First-principles data

Be3Zn3S4Se2 (Cm, #8) | GGA-PBE | average volume per atom: 18.3 Å3/atom
SiGe (Pmma, #51) | GGA-PBE | average volume per atom: 22.1 Å3/atom
AgInSeS (I212121) | DFT-LDA | average volume per atom: 24.9 Å3/atom
silica (SiO2) (P6222, #180) | GGA-PBEsol | average volume per atom: 14.0 Å3/atom [experiment: volume = 13.23 Å³/atom (diffraction)]
MnCoGa2 (I4/mmm, #139) | GGA-PBEsol | average volume per atom: 12.4 Å3/atom [experiment: MnCoGa2 (Fm-3m): volume = 12.47 Å³/atom (diffraction)]
Ti2CO2 (I-4m2, #119) | DFT-LDA | average volume per atom: 11.9 Å3/atom
YCo5 (P6/mmm, #191), biaxially strained by -1.5% in the (0001) plane | GGA-PBEsol | average volume per atom: 12.9 Å3/atom [experiment: unstrained YCo5 (P6/mmm): volume = 14.02 Å³/atom (diffraction)]
palladinite (palladium oxide) | r²SCAN | average volume per atom: 12.5 Å3/atom [experiment: volume = 12.23 Å³/atom (diffraction)]
LaSi2NbO8 (I-4m2, #119), biaxially strained by +1.6% in the (100) plane | GGA-PBEsol | average volume per atom: 12.1 Å3/atom
Ag3Sb (Pmm2, #25) | DFT-LDA | average volume per atom: 18.2 Å3/atom [experiment: volume = 18.93 Å³/atom (diffraction)]
AuGa2 (P-3m1) | PET-OMat-S (machine-learned potential) | average volume per atom: 18.6 Å3/atom [experiment: AuGa2 (Fm-3m): volume = 18.57 Å³/atom (diffraction)]
demicheleite-(Br) (bismuth sulfobromide), ε_[001] = -2.4%, uniaxial | PET-OMAD-S+D3(BJ) (machine-learned potential) | average volume per atom: 24.7 Å3/atom [experiment: unstrained BiSBr (Pnma): volume = 26.00 Å³/atom (diffraction)]
Hf3ZrO8 (P-4m2), at 6 GPa | GGA-PBEsol | average volume per atom: 10.6 Å3/atom
W2Al (P42/mnm), -0.5% biaxial strain in the (110) plane | GGA-PBE | average volume per atom: 15.3 Å3/atom
NaLiCu2O4 (P-1, #2), biaxially strained by +1.5% in the (010) plane | GGA-PBE | average volume per atom: 11.2 Å3/atom
romarchite (tin monoxide) | PBE+D3(BJ) | average volume per atom: 17.5 Å3/atom [experiment: volume = 18.13 Å³/atom (296 K, diffraction)]